DFT results

Task: estimate the GGA-PBEsol result for Hg4CdSe2Te3 in R3m, #160.
Answer: atomic volume 32 Å³/atom

Task: estimate the r²SCAN+D3(BJ) result for Ga2Al3B3N8 in P-6m2, #187.
Answer: energy at which optical absorption first reaches 10 per micrometre 3.603 eV, reflectance at 589 nm 13.94 %, refractive index at 589 nm 2.192, extinction coefficient k at 589 nm 0.023, refractive index at 193 nm 1.952 and extinction coefficient k at 193 nm 1.173

Task: estimate the GFN1-xTB (tight binding) result for BAl3As2P2 in Pm.
Answer: atomic volume 19 Å³/atom

Q: What does EV93 give for Ti2FePdSb2 in I-42d, #122 (under 10 GPa pressure)?
A: The computed minimum direct energy gap is 0.899 eV.

Task: estimate the GGA-PBEsol result for HfPo in P6_3/mmc, #194.
Answer: compression modulus 96 GPa

Task: estimate the PET-MAD-S 1.6 (machine-learned potential) result for Pb3ZnS4 in P4/mmm, #123.
Answer: softest optical mode frequency at q = 0 (negative if unstable) -157.8 cm^-1

Q: What does PET-OMat-S (machine-learned potential) give for W2Ti3Hf2N7 in R3m, #160?
A: The elastic tensor component C44 is 166.0 GPa, the ν_VRH is 0.321, the isotropic aggregate VP is 6.325 km/s, the transverse acoustic velocity vT in polycrystalline form is 3.250 km/s and the elastic Debye temperature θD is 496.4 K.

Q: What does DFT-LDA give for MgPb2ZnTe4 in P3m1, #156?
A: The computed bandgap is 0.7 eV.

Task: estimate the HSE result for tetragonal SiS2 in I-42d, #122.
Answer: atomic volume 23 Å³/atom
Experiment gives it a volume of 21.34 Å³/atom (diffraction).

Task: estimate the rVV10 result for CS2 in Cmce, #64 (+1.5% (010) biaxial strain).
Answer: energy difference ΔE with respect to the unstrained lattice 0.314 meV per atom and ⟨σ∥⟩ (tension positive) 0.153 GPa

Q: What does HSE give for CsTaAs2O8 in C2/m, #12 ((010) plane strained biaxially by +1%, remaining dimensions unchanged)?
A: The electron effective mass is 1.06 mₑ.

Task: estimate the HSE result for CaPb2Te3 in C2/c, #15.
Answer: atomic volume 34 Å³/atom

Task: estimate the GGA-PBEsol result for RuPt4NiAl4 in Amm2, #38.
Answer: atomic volume 14 Å³/atom

Q: What does HSE give for CaCrCoC2 in I-4m2, #119 (parallel spin configuration)?
A: The DOS near EF (about ±0.4 eV) is 0.155 states/eV per atom and the near-EF spin polarization is 20.90 %.

Q: What does MACE-MPA-0 (machine-learned potential) give for Fe2Pd3Ni3 in Pmmm, #47 (remark: without LO-TO splitting)?
A: The top zone-centre optical mode is 231 cm^-1.

Task: estimate the GGA-PBEsol result for NbMoTi2O8 in C222, #21 (-4.5% (001) biaxial strain).
Answer: magnetization M 0.2 μB per atom